## Mg-Zr-Tc compound MgZr3Tc2 in P4/mmm
DFT (r2SCAN) results
average volume per atom: 19 Å^3/atom

## titanium copper oxide Ti4CuO2 in C2/m, double counting: following, bands: r2scan, kelvin: 600, wavelength: 5000
r2SCAN+DMFT at 600 K with no U on the anions results
E_g from paramagnetic DMFT optics: 0.0 eV
reflectance at a wavelength of 5000 nm from dynamical mean-field theory: 80 %
absorption coefficient at a wavelength of 5000 nm from dynamical mean-field theory: 22.3 per μm
optical spectral weight ratio SW_DMFT/SW_band (0.5 eV cutoff): 98 %
flat-surface solar absorptivity calculated by DMFT: 44 %
daylight transmittance of a 10 nm film of the metal from dynamical mean-field theory: 23 %

## Hf2Sb3Te in Pnnm
r2SCAN+rVV10 results
average volume per atom: 24 Å^3/atom

## magnesium cadmium selenide MgCdSe2 in Pna21, carriers: electrons
PBEsol, with the gap widened to HSE06's results
high-frequency dielectric constant with the band gap corrected to the HSE06 value: 5.0
static relative permittivity ε_r with the bandgap opened to match HSE06: 8.0

## Zn4Se3S in P-43m
r2SCAN+rVV10 results
crystallographic density D_x: 5.09 g/cm³
energy relative to the most stable decomposition products: 7 meV per atom
cohesive energy per atom: 3.10 eV/atom

## gallium aluminum nitride GaAl3N4 in Pm
DFT (r2SCAN) results
bulk modulus B: 207 GPa

## TaSbO4 in Pnna
HSE06+D3 results
ΔH_f: -2.3 eV/atom

## Cu2MgSiSe2S2 in Pmn21
hybrid DFT (HSE06) results
theoretical E_gap: 2.4 eV

## chalcopyrite ZnSnP2 in I-42d
r2SCAN+rVV10 results
r2SCAN phonon thermal conductivity in the a direction at 300 K from Boltzmann transport theory: 40.19 W/mK
κ_L along b at 300 K (r2SCAN, phonon BTE): 40.19 W/mK
r2SCAN BTE lattice thermal conductivity along c at 300 K: 41.42 W/mK
phonon mean-free-path at a normalised accumulated thermal conductivity of 0.5 at 300 K (Peierls–Boltzmann equation, r²SCAN): 443.7 nm
isotopically pure average lattice thermal conductivity at 300 K (r2SCAN, BTE): 46.81 W/mK
τ_4ph⁻¹/τ_tot⁻¹ for heat-carrying modes (r2SCAN-BTE, T = 300 K): 15.7 %
experiment: thermal conductivity = 4.2 W/(m K) (polycrystal, 300 K, flash thermal diffusivity)

## Ag5SbS4 in Cc
HSEsol results
net spin moment: 0.0 Bohr magnetons per atom

## orthorhombic zinc silicon nitride in Pna21
r2SCAN+D4 results
net spin moment: 0.0 Bohr magnetons per atom

## ScCu2P2 in P-3m1
anisotropic Eliashberg theory in r2SCAN results
T_c (anisotropic Eliashberg, r2SCAN, any SOC correction included): 0.0 K

## Cu-Ag-Zn compound CuAgZn2 in P4/mmm
DFT (r2SCAN) results
bulk modulus B: 120 GPa

## Au2TeS in Cm
DFT (r2SCAN) results
bulk modulus B: 22 GPa

## SiPN3 in Cc, temperature: 300
DFT (r2SCAN) results
r2SCAN BTE lattice thermal conductivity along c at 300 K: 119.62 W/mK

## KLaS2 in R-3m, (10-17) surface
r2SCAN+rVV10 results
surface energy γ: 0.6 J m-2

## yttrium titanium nitride YTi4N6 in Cmcm
r2SCAN, at 300 K with vibrations results
V(300 K) from r2SCAN with phonon contributions: 10.62 Å^3/atom

## copper zinc gallium selenide CuZnGaSe3 in Cm
DFT (r2SCAN) results
net spin moment: 0.0 Bohr magnetons per atom

## Li-Pu-Ir compound LiPu4Ir3 in Im-3m
DFT (r2SCAN) results
ΔH_f: -0.5 eV/atom

## Ag2GeTe3 in Imm2
r2SCAN+rVV10 results
net spin moment: 0.0 Bohr magnetons per atom

## bismuth indium telluride Bi3InTe6 in R3m, temperature: 300, bands: hse06, doping: 19
Boltzmann transport with scattering in proportion to the density of states (r2SCAN's bands fitted to HSE06's, with spin-orbit coupling) results
Seebeck coefficient α at 300 K for 10¹⁹ cm⁻³ electron doping with relaxation time τ ∝ 1/DOS: -77 uV/K
p-type Seebeck coefficient S (10¹⁹ cm⁻³, 300 K, DOS-proportional scattering): 30 uV/K

## B2 strontium sulfide
PBE0, of the electrons alone, at long wavelengths results
birefringence magnitude: 0.000
refractive index (RI): 2.241
experiment: SrS (Fm-3m): refractive index = 2.107 (at 589 nm, tabulated sodium D-line value)

## Rh-Pt compound Rh2Pt5 in C2/m, (112) face
DFT (r2SCAN) results
WF: 5.5 eV

## Ca2FeO4 in Cmce
r2SCAN+U results
ΔH_f: -2.5 eV/atom